formula & space group & case & expt. & functional & WF [eV] \\
\hline
titanium(IV) telluride (TiTe₂) & Fd-3m & (001) surface plane, film thickness 8.1 Å & TiTe2 (1T-CdI2 type, P-3m1): work function = 5.5 eV ((001) face, very-low-energy electron diffraction) & PBE & 4.92 \\
TaSi₃C₄ & P3m1 & (11-20) surface plane, film thickness 7.8 Å & - & PBE & 4.22 \\
TiNbRu₂ & P4/mmm & (110) surface plane, film thickness 8.7 Å & - & PBE & 4.44 \\
NbSiC₂ & P6₃mc & (10-10) surface plane, film thickness 5.5 Å & - & LDA & 4.18 \\
PdAu₂ & I4/mmm & (001) surface plane, film thickness 6.0 Å & - & PBE & 5.18 \\
PdNiIn₃ & P3m1 & (11-20) surface plane, film thickness 6.7 Å & - & PBEsol & 4.42 \\
NaMoSO & R3m & (11-20) surface plane, film thickness 7.6 Å & - & PBE & 2.71 \\
Re₂AlB₂ & Cmmm & (110) surface plane, film thickness 8.8 Å & - & PBEsol & 4.92 \\